{"compound": "InGa3BSb5", "space_group": "R3m", "method": "PET-OMat-S (machine-learned potential)", "E_form [eV atom⁻¹]": 0.1}
{"compound": "Cd2Hg2STe3", "space_group": "P3m1", "method": "PET-MAD-S 1.6 (machine-learned potential)", "remark": "without LO-TO splitting", "highest Γ-point phonon frequency [cm-1]": 251}
{"compound": "Rb2YScSe4", "space_group": "P2/m", "system": "-1.2% [001] uniaxial strain", "method": "DFT-r2SCAN", "longest Sc–neighbour distance in the first coordination sphere [Å]": 2.782, "average lateral strain [%]": 0.287}
{"compound": "Cu3Co", "space_group": "R-3m", "method": "DFT-PBEsol", "density of states N(E) averaged over approximately EF ± 0.2 eV [states/eV per atom]": 0.774, "average Fermi velocity [10⁵ m/s]": 3.404, "spin polarization near the Fermi level [%]": -53.54, "elastic constant C11 [GPa]": 304.6, "elastic constant C12 [GPa]": 136.8, "elastic constant C13 [GPa]": 90.25}
{"compound": "ferroelectric LiTaO3", "space_group": "R3c", "system": "at 15 GPa", "measured": "LiTaO3 (R3c) at ambient pressure: volume 10.57 Å³/atom (293 K, diffraction)", "method": "PET-OMat-S (machine-learned potential)", "cell volume per atom [Å3/atom]": 10}
{"compound": "LaMo2B2N", "space_group": "I4/mmm", "method": "DFT-HSE06", "density of states N(E) averaged over approximately EF ± 0.2 eV [states/eV per atom]": 0.282}
{"compound": "NaBr3", "space_group": "P-1", "method": "DFT-PBEsol", "remark": "doubtful: it relaxed to a cell whose proportions differ from the given one's by over 8%", "min. optical phonon freq. at Γ (imag. as negative) [cm-1]": 22.79, "average ε∞": 6.092, "isotropically averaged refractive index n(λ → ∞)": 2.468}
{"compound": "Mg2PtZn3", "space_group": "R-3m", "method": "DFT-PBEsol", "E_form [eV atom⁻¹]": -0.4}
{"compound": "MgCdHg2Se4", "space_group": "I-42m", "method": "PET-OMAD-S (machine-learned potential)", "cell volume per atom [Å3/atom]": 28}
{"compound": "Ru5Ni", "space_group": "P4/mmm", "method": "DFT-r2SCAN", "min. optical phonon freq. at Γ (imag. as negative) [cm-1]": 108.5}
{"compound": "1T-PtTe2", "measured": "a = 4.01, c = 5.2 Å (CdI2 type (C6)), density 10.16 g/cm³ (moncheite)", "method": "DFT-PBEsol", "unit-cell edge length a [Å]": 4.042, "unit-cell parameter c [Å]": 5.148, "D_calc [g/cm^3]": 10.27, "average nearest-neighbor distance [Å]": 2.695, "average distance between Pt and its 6 nearest neighbours [Å]": 2.695}
{"compound": "Co2HfGa", "space_group": "P4/mmm", "system": "biaxially strained by +3% in the (001) plane", "method": "DFT-r2SCAN", "density of states N(E) averaged over approximately EF ± 0.2 eV [states/eV per atom]": 0.283, "average Fermi velocity [10⁵ m/s]": 4.724, "spin polarization near the Fermi level [%]": 85.66, "maximum local spin moment [μ_B]": 0.791, "average of the two in-plane principal stresses (tension taken as positive) [GPa]": -1.848}